| Formula | Symmetry | Case | Method | Remark | Calculated band gap [eV] | observed |
|---|---|---|---|---|---|---|
| half-Heusler FeNbSb | - | - | DD-r2SCANH with spin-orbit coupling | - | 0.97 | band gap 0.41 eV (room-temperature FTIR reflectance) |
| SbTeI | Pnma | - | hybrid DFT (HSE06) | - | 1.48 | SbTeI (phase not stated): optical gap 1.25 eV (along c, light polarised E parallel to c) |
| AcLaS$_{3}$ | Pnma, no. 62 | - | hybrid DFT (HSE06) | - | 1.95 | - |
| fcc Cs | - | - | DFT (r2SCAN) | - | 0.00 | Cs (phase not stated): band gap 0 eV (metallic, no gap) |
| F$_{7}$OPS | P1, no. 1 | spin-restricted | r2SCAN+D4 | - | 6.24 | - |
| AsCsF$_{6}$ | R$\bar{3}$, no. 148 | - | DD-r2SCANH with spin-orbit coupling | - | 12.35 | - |
| CaZn2As2 | P-3m1 | - | HSEsol | - | 1.23 | - |
| CdS$_{2}$Zn | P$\bar{4}$m2, no. 115 | - | hybrid DFT (HSE06) | - | 2.59 | - |
| LaTmS2 | R-3m | - | DFT (r2SCAN) | 4f levels left out | 0.00 | - |
| AgC$_{3}$K$_{3}$N$_{3}$ | P$\bar{1}$, no. 2 | - | hybrid DFT (HSE06) | - | 3.09 | - |
| Ba$_{4}$CaSbTl$_{2}$ | I4/mcm, no. 140 | - | DFT (PBEsol) | - | 0.00 | - |
| HgBrCl | Pnma | - | hybrid DFT (HSE06) | - | 3.49 | - |
| Cs$_{2}$F$_{6}$Ge | Fm$\bar{3}$m, no. 225 | - | hybrid DFT (HSE06) | - | 8.74 | - |
| Ba$_{2}$GeHg | Fm$\bar{3}$m, no. 225 | - | hybrid DFT (HSE06) | - | 0.00 | - |
| F$_{2}$HP | P$\bar{1}$, no. 2 | - | hybrid DFT (HSE06) | - | 4.10 | - |
| CsLiO$_{4}$S | F$\bar{4}$3m, no. 216 | - | hybrid DFT (HSE06) | - | 7.03 | - |
| Br$_{4}$CrRb$_{2}$ | P4/mmm, no. 123 | - | r2SCAN+U | - | 2.81 | - |
| MnCuP | P4/nmm | - | r2SCAN+rVV10 | - | 0.00 | - |
| MoCo2B4 | Immm | - | DFT (PBE) | - | 0.00 | - |
| PtS | P42/mmc | - | HSE06 with spin-orbit coupling | - | 1.47 | optical gap 0.8 eV (tetragonal, B17, polycrystal) |
| FrLiMgI$_4$ | #40 | - | hybrid DFT (HSE06) | - | 4.91 | - |
| Li3Y3Sb4 | I-43d | - | hybrid DFT (HSE06) | - | 0.70 | - |
| Cs2AgInCl6 double perovskite | Fm-3m | - | an optimally tuned hybrid with spin-orbit coupling | - | 3.97 | - |
| Li3Mn2NbO6 | C2/m | - | r2SCAN+U | - | 2.38 | - |
| Mn$_{2}$MoO$_{6}$Ta | R3, no. 146 | - | r2SCAN+U | - | 2.91 | - |
| BaHfK$_{2}$O$_{4}$ | P2/c, no. 13 | - | DD-r2SCANH with spin-orbit coupling | - | 6.10 | - |
| BaMgO$_{5}$Y$_{2}$ | Immm, no. 71 | - | DD-r2SCANH with spin-orbit coupling | - | 5.52 | - |
| In$_{2}$NaRbTe$_{4}$ | I$\bar{4}$, no. 82 | - | hybrid DFT (HSE06) | - | 1.61 | - |
| As$_{2}$Li$_{4}$Sr | R$\bar{3}$m, no. 166 | start: HSE06 | GW (G0W0@HSE06) | - | 2.08 | - |
| Ac$_{2}$S$_{3}$ | Ia$\bar{3}$, no. 206 | spin-restricted | hybrid DFT (HSE06) | - | 3.82 | - |
| CaAgSi2 | Cmcm | - | DFT (r2SCAN) | - | 0.00 | - |
| AgC$_{2}$K | P4/mmm, no. 123 | - | r2SCAN+rVV10 | - | 2.39 | - |